First-principles data

delta-MoN in P63mc
functional: AM05
theoretical energy band gap: 0.00 eV
lab value: band gap = 0 eV (hexagonal, ordered, a metal, no gap)

LiTi2O4 spinel
functional: r2SCAN+U, harmonic
remark: without LO-TO splitting
highest optical phonon frequency at Γ: 637 cm-1
lab value: LiTi2O4 (Fd-3m): highest zone-centre phonon = 625.4 cm⁻¹ (film, 294 K, polarised Raman scattering)

Cs2CuNbSe4 in Fddd
functional: revPBE+D3
enthalpy of formation: -0.85 eV per atom

NiWO4 (nickel tungsten oxide) in P2/c, lattice parameters and atomic positions from r2SCAN+U
functional: r2SCANh
theoretical energy band gap: 3.55 eV
lab value: band gap = 2.97 eV (wolframite)

intermetallic Fe2CoGa in F-43m
functional: rVV10
lattice parameter a: 5.747 Å

B2 ScPt in Pm-3m
functional: rVV10
enthalpy of formation: -1.23 eV per atom
lab value: formation enthalpy = -209.6 kJ/mol

CuFeSe2 (copper iron selenide) in P-42m
functional: HSE06+D3
remark: D3 may have made this false
enthalpy of formation: -0.41 eV per atom

Cs3Cu2I5 in Pnma
functional: HSEsol
theoretical smallest direct band-gap energy Eg,dir: 3.76 eV
lab value: optical gap = 4.1 eV (300 K, lowest peak of the photoluminescence excitation spectrum)

Lu2O3 in Ia-3
functional: vdW-DF-cx
lattice parameter a: 10.326 Å
lab value: a = 10.38 Å (cubic bixbyite, 300 K, powder XRD)

Bi4O3(BO3)2 in P21/c
functional: r2SCANh
remark: of the electrons alone, at long wavelengths
refractive index n: 2.18
birefringence: 0.0432

scheelite-type CaMoO4
functional: HSE06 hybrid DFT
enthalpy of formation: -2.55 eV per atom
lab value: formation enthalpy = -372.3 kcal/mol (298 K)

minium (Pb3O4)
functional: revPBE+D3
enthalpy of formation: -0.98 eV per atom
lab value: formation enthalpy = -172.4 kcal/mol, or -1.068 eV/atom (291 K)

scheelite-type EuWO4
functional: r2SCAN, corrected for spin-orbit coupling
theoretical energy band gap: 0.14 eV

FeB-type TiSi
functional: BEEF-vdW
lattice parameter a: 6.519 Å
cell length b: 3.640 Å
c-axis length: 4.999 Å
lab value: a = 6.55, b = 3.64, c = 4.99 Å (published cell of synthetic TiSi, on the paper's own axes)

zinc-blende GaP in F-43m
functional: r2SCAN0
lattice parameter a: 5.436 Å
lab value: a = 5.45 Å (zincblende, 300 K)

LiMgPO4 in Pnma
functional: RPBE
remark: of the electrons alone, at long wavelengths
refractive index n: 1.63
birefringence: 0.0191

LiBa4Ga5Se12 (lithium barium gallium selenide) in P-421c
functional: BLYP
lattice parameter a: 14.179 Å
c-axis length: 6.713 Å
lab value: a = 13.591, c = 6.515 Å (93 K, diffraction)

SrO2 (strontium oxide) in I4/mmm, r2SCAN-optimized structure
functional: RPA
crystal cohesive energy: 4.31 eV per atom

312 MAX phase Ti3GeC2
functional: DFT (PBE)
shear modulus of a randomly oriented polycrystal: 129 GPa
isotropic modulus of elasticity E: 310 GPa
orientation-averaged Poisson's ratio: 0.205
single-crystal elastic constant C11: 354 GPa
single-crystal elastic constant C12: 92.1 GPa
single-crystal elastic constant C13: 91.0 GPa
lab value: shear modulus = 135 GPa (300 K, resonant ultrasound spectroscopy), Young's modulus = 347 GPa (polycrystal, 298 K, resonant ultrasound spectroscopy), Poisson's ratio = 0.196 (polycrystal, 298 K, resonant ultrasound spectroscopy)

EuIn2As2 (europium indium arsenide) in P63/mmc
functional: DFT (PBEsol)
spin moment at the Eu site: 6.77 μB

Li2In2GeSe6 in Cc
functional: B3LYP
lattice parameter a: 13.146 Å
cell length b: 7.713 Å
c-axis length: 13.066 Å
crystallographic angle β: 109.57 °
lab value: a = 12.723, b = 7.453, c = 12.67 Å (single crystal, 296 K, single-crystal diffraction, on the paper's own axes)

Ta2AlC MAX phase in P63/mmc
functional: HSE06+D3
remark: the same as without the splitting, since it is a metal in HSE06+D3
top Γ-point phonon frequency ν_max with the long-range dipole-dipole (LO-TO) correction: 717 cm-1

MnPSe3 in R-3
functional: RPBE
remark: it relaxed far from the starting structure
lattice parameter a: 6.487 Å
c-axis length: 26.130 Å
lab value: a = 6.38 Å

K3SmAs2S8 in C2/c
functional: HSEsol
mean atomic volume: 27.5 Å³/atom
lab value: volume = 27.49 Å³/atom (220 K, diffraction)

MnP-type PdGe in Pnma
functional: r2SCAN-L
mean atomic volume: 16.4 Å³/atom
lab value: volume = 15.75 Å³/atom (diffraction)

Eu2O2(SO4) in C2/c
functional: rVV10
enthalpy of formation: -2.53 eV per atom

Sr2(VO)3(SeO3)5 in Pnma
functional: HSEsol
lattice parameter a: 16.632 Å
cell length b: 10.562 Å
c-axis length: 8.986 Å
lab value: a = 16.921, b = 10.644, c = 9.059 Å (293 K, diffraction, on the paper's own axes)

zircon-type HoVO4
functional: PBEsol, at 300 K with vibrations, on the crystal relaxed again in that
mean atomic volume: 13.1 Å³/atom
lab value: volume = 13.30 Å³/atom (diffraction)

Na2Ti2As2O in I4/mmm
functional: r2SCAN meta-GGA
lattice parameter a: 4.065 Å
c-axis length: 15.218 Å
lab value: a = 4.07, c = 15.288 Å (anti-K2NiF4 type)

2H-MoSe2 in P63/mmc
functional: OFR2, Reuss's bound, as under hydrostatic pressure
compression modulus: 25 GPa
lab value: bulk modulus = 45.7 GPa (2H, high-pressure X-ray diffraction)

C15 HfV2 in Fd-3m
functional: revPBE+D3
sound velocity, longitudinal: 4.07 km/s
shear-wave speed: 0.836 km/s
Debye temperature θD: 114 K
lab value: Debye temperature = 187 K (Laves phase, calorimetric)

full-Heusler Pd2HfGa
functional: DFT (PBE)
enthalpy of formation: -0.72 eV per atom